Calculated properties

According to DFT (PBE), Zn6CN2Te (space group Pmn21, No. 31) (under biaxial strain of +3.6% in the (100) plane) has an a of 9.672 Å, a cell length b of 6.329 Å, a cell length c of 6.702 Å, a calculated density of 4.532 g/cc, a ⟨dNN⟩ of 1.988 Å and a d_min(Zn–first shell) of 1.919 Å.

Experimentally, Rb2Se3 (Cmc21) has a = 7.856, b = 10.858, c = 7.977 Å (crystal structure determination, on the paper's own axes). At the DFT (PBEsol) level, Rb2Se3 (space group Cmc21, No. 36) shows an a of 7.599 Å, a cell length b of 10.98 Å, a cell length c of 7.720 Å, a calculated density of 4.204 g/cc, a ⟨dNN⟩ of 2.804 Å and a d_min(Rb–first shell) of 3.379 Å.

According to DFT (PBEsol), TaWMo2C4 (space group P-6m2, No. 187) (uniaxially strained by -1.5% along [1-100]) has an a of 3.573 Å, a cell length c of 8.589 Å, a calculated density of 10.44 g/cc, a ⟨dNN⟩ of 2.071 Å, a d_min(Mo–first shell) of 2.069 Å and a longest Mo bond length in the first coordination shell of 2.167 Å.

As measured, SrB2SnO6 (R-3) has a = 4.941, c = 16.768 Å (diffraction). At the DFT (r2SCAN) level, dolomite-type SrB2SnO6 (space group R-3) shows an a of 4.961 Å, a cell length c of 16.84 Å, a calculated density of 4.495 g/cc and a ⟨dNN⟩ of 1.562 Å.

Experiment gives NaHSO4 (P21/c) a = 5.147 Å (diffraction, on the paper's own axes). Experiment gives NaHSO4 (triclinic, P-1) a density of 2.435 g/cm³. According to DFT (r2SCAN), NaHSO4 (space group P21/c) has an a of 5.088 Å, a cell length b of 7.511 Å, a cell length c of 9.207 Å, a calculated density of 2.458 g/cc, a ⟨dNN⟩ of 1.449 Å and an angle β between the conventional lattice vectors a and c of 112.8 deg.

According to rev-vdW-DF2, Li2Mn3F8 (space group R-3m, No. 166) has an a of 6.269 Å, a cell length c of 15.12 Å, a calculated density of 3.200 g/cc and a ⟨dNN⟩ of 2.012 Å.

At the DFT (LDA) level, RuCuAl4 (space group Cmmm) (+2% biaxial strain in the (100) plane) shows an a of 4.325 Å, a cell length b of 8.484 Å, a cell length c of 4.552 Å, a calculated density of 5.418 g/cc, a ⟨dNN⟩ of 2.539 Å and a d_min(Cu–first shell) of 2.521 Å.

At the DFT (PBE) level, Ba2ZrPbO6 (space group P4/mmm, No. 123) shows an a of 6.033 Å, a cell length c of 4.288 Å, a calculated density of 7.119 g/cc, a ⟨dNN⟩ of 2.289 Å, a d_min(O–first shell) of 2.085 Å and a longest O bond length in the first coordination shell of 2.181 Å.

At the DFT (PBEsol) level, HfZrCSe (space group R3m, No. 160) (under biaxial strain of +2.4% in the (0001) plane) shows an a of 3.516 Å, a cell length c of 18.40 Å, a calculated density of 9.121 g/cc, a ⟨dNN⟩ of 2.437 Å, a d_min(Se–first shell) of 2.780 Å and a longest Se bond length in the first coordination shell of 2.813 Å.

At the DFT (PBE) level, Cd4Hg2SSe5 (space group P3m1, No. 156) (under biaxial strain of -0.8% in the (11-20) plane) shows an a of 4.345 Å, a cell length c of 21.23 Å, a calculated density of 6.062 g/cc, a ⟨dNN⟩ of 2.654 Å, a d_min(Cd–first shell) of 2.610 Å and a longest Cd bond length in the first coordination shell of 2.682 Å.

At the DFT (r2SCAN) level, Pt4GeSi3 (space group Cmc21, No. 36) (under biaxial strain of +0.5% in the (001) plane) shows an a of 7.315 Å, a cell length b of 12.08 Å, a cell length c of 5.625 Å, a calculated density of 12.53 g/cc, a ⟨dNN⟩ of 2.428 Å and a d_min(Pt–first shell) of 2.410 Å.

At the DFT (PBEsol) level, LaLuAl2O6 (space group I-42m) (+2% biaxial strain in the (001) plane) shows an a of 5.335 Å, a cell length c of 7.402 Å, a calculated density of 7.313 g/cc, a ⟨dNN⟩ of 1.987 Å, a d_min(Lu–first shell) of 2.257 Å and a longest Lu bond length in the first coordination shell of 2.257 Å.

According to DFT (PBEsol), Hf4Al2CN (space group P-3m1, No. 164) (under biaxial strain of +1% in the (0001) plane) has an a of 3.236 Å, a cell length c of 14.11 Å, a calculated density of 10.31 g/cc, a ⟨dNN⟩ of 2.415 Å, a d_min(Al–first shell) of 2.941 Å and a longest Al bond length in the first coordination shell of 3.236 Å.

In experiments on unstrained Ge2As2Te5 (trigonal, P-3m1), a = 4.084, c = 17.01 Å and the density is 6.3 g/cm³ (X-ray density). According to rev-vdW-DF2, Ge2As2Te5 (space group P-3m1) (+1.5% biaxial strain in the (0001) plane) has an a of 4.213 Å, a cell length c of 16.40 Å, a calculated density of 6.147 g/cc, a ⟨dNN⟩ of 2.934 Å, a d_min(Te–first shell) of 2.875 Å and a longest Te bond length in the first coordination shell of 3.044 Å.

At the DFT (PBE) level, MgZnO2 (space group R-3m, No. 166) (under biaxial strain of +1.5% in the (0001) plane) shows an a of 3.083 Å, a cell length c of 29.47 Å, a calculated density of 4.998 g/cc, a ⟨dNN⟩ of 2.153 Å, a d_min(Zn–first shell) of 2.174 Å and a longest Zn bond length in the first coordination shell of 2.184 Å.

According to DFT (PBEsol), Pb2TiNbO6 (space group P4/mmm, No. 123) has an a of 3.985 Å, a cell length c of 7.961 Å, a calculated density of 8.553 g/cc, a ⟨dNN⟩ of 2.130 Å, a d_min(Pb–first shell) of 2.715 Å and a longest Pb bond length in the first coordination shell of 2.922 Å.